Benchmark for SrMo3O6(PO4)2 (P21/m)

Volume: calculated: r²SCAN+U 13.25 Å³/atom | lab: 13.07 Å³/atom (diffraction)